K2Cu2ThS4 (C2/m) was studied in r²SCAN, where its average volume per atom equals 23.2 Å3/atom.
In2O(PO4) (P-1) was studied in r2SCAN+rVV10, where its calculated bandgap equals 2.81 eV.
Within r²SCAN, ThCr2Si2-type LaCo2Si2 is found to have a formation enthalpy of -0.65 eV/atom.
Ca2FePtO6 (P21/c) was studied in r2SCAN+U, where its shear modulus of elasticity equals 75 GPa and its Young's modulus E equals 196 GPa.
Within a photodiode's simulation (drift-diffusion, with HSE06's gap and AMSET on r2SCAN's bands), GeSi2O6 (C2/c) (remark: for evenly absorbed light, since the calculation absorbs none) is found to have a photodiode 3 dB bandwidth of 0.64 GHz and a saturation photocurrent density of 80.2 A/cm².
ordered Cd0.75Zn0.25Te (I-42m) was studied in r2SCAN with independent particles and HSE06's gap, where its polarization anisotropy of the absorption onset equals 0.02 eV, its high-frequency dielectric constant ε∞ in the independent-particle approximation equals 7.19, its theoretical maximum solar cell efficiency for a film 500 nm thick equals 24.5 % and its absorption coefficient at 589 nm equals 3.12 per μm.
Within r²SCAN, ZnIn2SnSb4 (I-42m) is found to have a total magnetic moment per atom of 0.00 Bohr magnetons per atom.
Within r²SCAN, La3Bi2Te (C2/m) is found to have a K0 of 53 GPa.
Within Boltzmann equation in the hybrid HSE06, CdSnSbP (Cc) is found to have a HSE06 BTE fraction of phonon thermal conductivity arising from intermode tunneling at room temperature of 0.63 %, a κL anisotropy (max/min) at room temperature from the HSE06 phonon BTE of 1.17, a lattice thermal conductivity along the least conductive direction at room temperature (BTE, HSE06) of 6.53 W/(m·K), an average frequency-normalised phonon broadening at room temperature at the HSE06 level of 0.9 % and an average lattice thermal conductivity at room temperature (HSE06) of 7.02 W/(m·K).
Within r²SCAN, Ni2Si3 (P63/mmc) is found to have a total magnetic moment per atom of 0.00 Bohr magnetons per atom.
sphene (CaTiSiO5) (C2/c) was studied in DD-r2SCANH, where its bandgap difference (lowest direct − fundamental, DD-r2SCANH) equals 0.08 eV.
CsMnVF6 (Imma) was studied in r2SCAN+U, where its mass density equals 3.91 g/cm^3 and its energy relative to the most stable decomposition products equals -16 meV/atom.
m-Nb12O29 was studied in r²SCAN, where its average volume per atom equals 14.1 Å3/atom. As measured, it has a volume of 13.96 Å³/atom (diffraction).
Within r²SCAN, a (114)-oriented Ni12Pt3Al surface (P4/mmm) is found to have a specific surface energy of 1.91 J/m².
L12 NbRu3 was studied in PBEsol, where its mass density equals 11.51 g/cm^3, its energy relative to the most stable decomposition products equals 39 meV/atom and its DOS(EF) equals 1.07 per eV per atom.
BaAl2Ge2 (Pnma) was studied in r2SCAN+rVV10, where its plasma frequency along the a axis equals 0.77 eV, its plasma frequency along the b axis equals 1.18 eV, its plasma energy along the c direction equals 0.50 eV and its free-carrier plasma frequency along the direction where it is highest equals 1.18 eV.